First-principles data

- 2H-tungsten(IV) sulfide (space group P6₃/mmc, No. 194): HSE06 calculated band-gap energy 1.54 eV; vs observed: band gap 1.49 eV (scanning tunnelling spectroscopy)
- ordered Sn₀.₁₂₅Si₀.₈₇₅ (space group P4̄3m, No. 215): GW (G₀W₀@PBE) calculated band-gap energy 0.66 eV
- Mg₂GeSiO₆ (space group Cc, No. 9), +1.2% (010) biaxial strain: HSE06@PBE calculated band-gap energy 5.20 eV
- CdZnSe2 (space group P3m1): GW (G₀W₀@PBE) calculated band-gap energy 1.58 eV; vs observed: CdZnSe2 (alloy, F-43m): band gap 2.1 eV (experimental value quoted from Adachi's 2009 compilation)
- TiSSe, sheet, on the lattice of HfSSe: HSE06 calculated band-gap energy 0.93 eV
- Ba₂MgIrO₆ (space group Fm3̄m, No. 225), pressurized to 20 GPa: PBE (remark: not the ground state) calculated band-gap energy 0.00 eV
- Sc₂InN₃ (space group P3̄m1, No. 164): PBEsol calculated band-gap energy 0.95 eV
- HfMoCN (space group P3m1, No. 156), under biaxial strain of +3% in the (0001) plane, other dimensions fixed: PBEsol calculated band-gap energy 0.00 eV
- Ba₂TiVS₆ (space group P3̄m1, No. 164): PBEsol calculated band-gap energy 0.00 eV
- InAl₂N₃ (space group P3m1, No. 156), +3% axial strain in the [112̄0] direction: PBE0 calculated band-gap energy 2.84 eV
- CdAl2CSi (space group P3m1), at 3 GPa: PW91 calculated band-gap energy 0.00 eV
- ordered Si₀.₅Sn₀.₅ (space group Pmma, No. 51), -2.4% (100) biaxial strain: LAK calculated band-gap energy 0.00 eV